crystal; symmetry; system; experiment; theory; calculated energy gap [eV]
Cu₃AsS₄; P4̄3m, #215; -1% uniaxial strain along [110]; unstrained Cu3AsS4 (Pmn21): band gap 1.24 eV; r2SCAN; 0.0
HfTiInN (hafnium titanium indium nitride); P3̄m1, #164; -; -; rev-vdW-DF2; 0.0
Sn5SSe4; I4/mmm; -; -; LC-ωPBE; 3.5
NbIn; P21/m; -; -; PBEsol+DMFT; 0.0